First-principles data

In experiments on HfSrF6 (P21/c), the volume is 15.94 Å³/atom (293 K, diffraction). We ran HSE06 hybrid DFT on trigonal HfSrF6 in P-31c and found that its volume is 19 Å³/atom.
When NaMg4As3 in R-3m is calculated with DFT (PBE), the total magnetic moment per atom is 0.0 Bohr magnetons per atom.